{"formula": "PtS2Br6", "sg": "P-1", "xc": "r2SCAN+rVV10", "volume per atom [Å³/atom]": 28.3}
{"formula": "KFe3O6·2H2O", "sg": "P1, #1", "xc": "r²SCAN", "volume per atom [Å³/atom]": 9.9}
{"formula": "Ni3Sr2Sb2O12", "sg": "C2/m, #12", "xc": "r²SCAN", "theoretical electronic band gap [eV]": 1.08}
{"formula": "Gd3Pd2Au7", "sg": "P4/mmm", "xc": "r²SCAN", "magnetic moment per atom [Bohr magnetons per atom]": 0.00}
{"formula": "Be4Zr2H3", "sg": "P-6m2, #187", "xc": "GGA-PBE", "mass density [g/cm3]": 4.45, "E_hull (compound itself excluded from the hull) [meV atom⁻¹]": 103, "cohesion energy [eV atom⁻¹]": 4.09, "electronic density of states at the Fermi level N(EF) [per eV per atom]": 0.24}
{"formula": "YSnAsP", "sg": "P4/nmm", "xc": "the learned potential PET-MAD, at its own relaxed structure and not DFT's", "volume after relaxation with a machine learning potential [Å³/atom]": 24.00, "MLIP formation energy (MLIP-relaxed structures) [eV atom⁻¹]": -0.884, "machine-learned force field energy above the hull of competing phases at MLFF-optimised geometries [meV atom⁻¹]": 91}
{"formula": "Ir2AcGe2", "sg": "I4/mmm, #139", "xc": "r²SCAN", "magnetic moment per atom [Bohr magnetons per atom]": 0.00}
{"formula": "Mo3O8", "sg": "Cmmm, #65", "xc": "r2SCAN+U", "remark": "the magnetic order is undecided", "magnetic moment per atom [Bohr magnetons per atom]": 0.07}
{"formula": "Mn2BiCaO6", "sg": "P21/m, #11", "xc": "r²SCAN", "mass density [g/cm3]": 6.81, "E_hull (compound itself excluded from the hull) [meV atom⁻¹]": 10, "cohesion energy [eV atom⁻¹]": 4.95, "electronic density of states at the Fermi level N(EF) [per eV per atom]": 0.15}
{"formula": "Fe4LuAs2", "sg": "P42/mnm, #136", "xc": "r²SCAN", "mass density [g/cm3]": 8.76, "cohesion energy [eV atom⁻¹]": 4.51, "electronic density of states at the Fermi level N(EF) [per eV per atom]": 0.436}
{"formula": "Fe5LiO8", "sg": "P63mc, #186", "experimental value": "Fe5LiO8 (spinel): saturation magnetisation = 0.375 T", "xc": "r2SCAN+U", "largest atom-resolved magnetic moment [μB]": 3.91, "net magnetization [T]": 0.40, "energy change from FM to the most stable non-FM ordering [meV per magnetic atom]": -192}
{"formula": "K2OsSnH6", "sg": "P3m1", "xc": "r²SCAN", "theoretical electronic band gap [eV]": 1.88}
{"formula": "Au4Pt13Sr2", "sg": "R-3m, #166", "xc": "r²SCAN", "volume per atom [Å³/atom]": 18.4}
{"formula": "Rb4Ru3Cl12", "sg": "R-3m", "xc": "r2SCAN+rVV10", "magnetic moment per atom [Bohr magnetons per atom]": 0.00}
{"formula": "Ga2BaF8", "sg": "P4/mmm, #123", "xc": "r2SCAN+rVV10", "ΔHf [eV atom⁻¹]": -3.25}
{"formula": "Rh3ZrB(210) surface", "sg": "Pm-3m, #221", "xc": "r²SCAN", "specific surface energy [J/m²]": 2.30}
{"formula": "Pt2PdS6", "sg": "P-31m, #162", "xc": "r2SCAN+rVV10", "mass density [g/cm3]": 6.88, "E_hull (compound itself excluded from the hull) [meV atom⁻¹]": 32, "cohesion energy [eV atom⁻¹]": 4.28}
{"formula": "Ba2AsCl", "sg": "R-3m", "xc": "HSE06", "theoretical Eg^dir [eV]": 1.73}
{"formula": "Ni3TlRbS4", "sg": "R3m, #160", "xc": "r2SCAN+rVV10", "ΔHf [eV atom⁻¹]": -0.67}
{"formula": "GdCs7O5", "sg": "F-43m, #216", "xc": "GGA-PBE", "ΔHf [eV atom⁻¹]": -1.37}
{"formula": "ordered Cs0.5Li0.5F", "sg": "C2/c, #15", "xc": "r²SCAN", "bulk modulus B0 [GPa]": 33}
{"formula": "Sc2RbNTe2", "sg": "P4/mmm, #123", "xc": "r2SCAN+rVV10", "bulk modulus B0 [GPa]": 46}
{"formula": "Bi2Ba2O5", "sg": "P21/c, #14", "xc": "GGA-PBE", "magnetic moment per atom [Bohr magnetons per atom]": 0.00}
{"formula": "Be3Ru", "sg": "Pm-3m, #221", "xc": "r²SCAN", "ΔHf [eV atom⁻¹]": -0.29}
{"formula": "Fe2CuLiSe4", "sg": "Pc, #7", "case": "transition: Curie", "xc": "PBE force theorem, mean field", "TC (MFA, magnetic force theorem) [K]": 1499}
{"formula": "SrRu2P2", "sg": "I4/mmm", "xc": "r²SCAN", "ΔHf [eV atom⁻¹]": -1.04}
{"formula": "BiAuBa2", "sg": "Fm-3m, #225", "xc": "r²SCAN", "mass density [g/cm3]": 7.76, "E_hull (compound itself excluded from the hull) [meV atom⁻¹]": 26, "cohesion energy [eV atom⁻¹]": 3.48}
{"formula": "NaAuSe", "sg": "Cmcm", "xc": "r²SCAN", "ΔHf [eV atom⁻¹]": -0.72}
{"formula": "NiFeW2B2", "sg": "Pmn21, #31", "xc": "r²SCAN", "largest atom-resolved magnetic moment [μB]": 1.75, "net magnetization [T]": 0.00, "magnitude of the spin polarisation of the Fermi-level density of states [%]": 0.0, "energy change from FM to the most stable non-FM ordering [meV per magnetic atom]": -23}
{"formula": "K2CrCl4", "sg": "P4/mmm", "experimental value": "K2CrCl4 (phase not stated): formation enthalpy = -303.6 kcal/mol, or -1.881 eV/atom", "xc": "r2SCAN+U+rVV10", "ΔHf [eV atom⁻¹]": -1.85}
{"formula": "AgHTeO3", "sg": "P21, #4", "xc": "r2SCANh", "ΔHf [eV atom⁻¹]": -0.78}
{"formula": "VNaO3", "sg": "Pnma, #62", "experimental value": "VNaO3 (C2/c): formation enthalpy = -1150 kJ/mol", "xc": "r²SCAN", "ΔHf [eV atom⁻¹]": -2.48}